DFT results

hexagonal In3Al3Os2Hf4 (P-6m2, hexagonal), 1/1 superlattice | PBEsol | heat of formation -0.25 eV/atom
AgPtB (P-3m1), 4 + 4 superlattice | LDA | atomic volume 12.8 Å³/atom
cubic V4TaZr (F-43m, cubic), 1/1 superlattice | PET-MAD-S 1.6 (machine-learned potential) | atomic volume 15.8 Å³/atom
trigonal MoCs2I3Br3 (P3m1, trigonal), 1/1 superlattice | PET-OMat-S (machine-learned potential) | heat of formation -1.11 eV/atom
Heusler Co2TiSi | r2SCAN | magnetic moment per atom 0.50 μB/atom; vs measured: saturation moment per atom = 0.49 μB (L2_1 Heusler, 5 K, SQUID magnetometry)
CdCoNiIn (F-43m) | LDA (remark: not the ground state) | atomic volume 14.0 Å³/atom
tetragonal PbBa8GeP2 (P4/mmm, tetragonal), 2/2 superlattice | HSE06 | atomic volume 42.0 Å³/atom
rhombohedral HgCuZn6Mn2Zr2 (R3m, rhombohedral), 1/1 superlattice | PBEsol+DMFT | calculated bandgap energy 0.00 eV
KNaYb2Se4 (P-3m1), 2 + 2 superlattice | HSE06 | electron band mass 0.50 m0
RbCuC2 (P4/mmm) | PBEsol+D3 | heat of formation 0.43 eV/atom
rhombohedral Al2Ni2Ti (R3m, rhombohedral) | PBEsol | ρ_calc 5.538 g/cc | mean NN distance 2.508 Å | lattice parameter a 2.727 Å | unit-cell parameter c 30.61 Å | mean interatomic distance between nickel and its 12 nearest neighbouring atoms 2.621 Å
tetragonal Sn2Au2Sr (P4/nmm, tetragonal) | PBEsol | atomic volume 24.6 Å³/atom
monoclinic SrO4 (P2/m, monoclinic) | SevenNet-0 (machine-learned potential) (remark: doubtful: it relaxed to a cell whose proportions differ from the given one's by over 8%) | heat of formation -1.11 eV/atom
tetragonal IrFe3Ti2Hf2 (P4mm, tetragonal), 2/2 superlattice | r2SCAN (remark: doubtful) | density of states within about 0.4 eV of the Fermi energy 0.593 states/eV per atom | spin polarization ratio near the Fermi energy 7.48 % | max. atomic spin moment m_s 1.659 Bohr magnetons | orbital moment of the most magnetic element 0.026 Bohr magnetons
VRh3 (Pm-3m) | r2SCAN | atomic volume 13.5 Å³/atom; vs measured: volume = 13.66 Å³/atom (diffraction)
orthorhombic Rh2IrCoMo2Ta2 (Pmmm, orthorhombic), 2/2 superlattice | r2SCAN | atomic volume 14.7 Å³/atom
chalcopyrite CuBSe2 (I-42d) | HSE06 | heat of formation -0.25 eV/atom
monoclinic GaAlCuAgSe2Te2 (P2, monoclinic), 2/2 superlattice | PBEsol | calculated bandgap energy 0.45 eV
trigonal Al2PdNiMg4 (P-3m1, trigonal), 2/2 superlattice | r2SCAN-L (remark: doubtful: it includes the strain energy of another functional's geometry) | heat of formation -0.36 eV/atom
tetragonal Al4RhPd (P4/mmm, tetragonal), 1/1 superlattice | PBEsol | density of states within about 0.4 eV of the Fermi energy 0.449 states/eV per atom
tetragonal Au2KP (I-42d, tetragonal) | HSE06 (remark: doubtful) | calculated bandgap energy 1.46 eV
NaRhSe2 (R-3m) | PET-OMat-S (machine-learned potential) | heat of formation -0.68 eV/atom
rhombohedral La2SrBaN2O2 (R3m, rhombohedral), 1/1 superlattice | HSE06 | ρ_calc 6.192 g/cc | mean NN distance 2.572 Å | lattice parameter a 3.749 Å | unit-cell parameter c 37.19 Å | mean interatomic distance between barium and its 6 nearest neighbouring atoms 2.817 Å | mean interatomic distance between strontium and its 6 nearest neighbouring atoms 2.700 Å
monoclinic Si4N4SO (Cm, monoclinic) | HSE06 | electron band mass 0.72 m0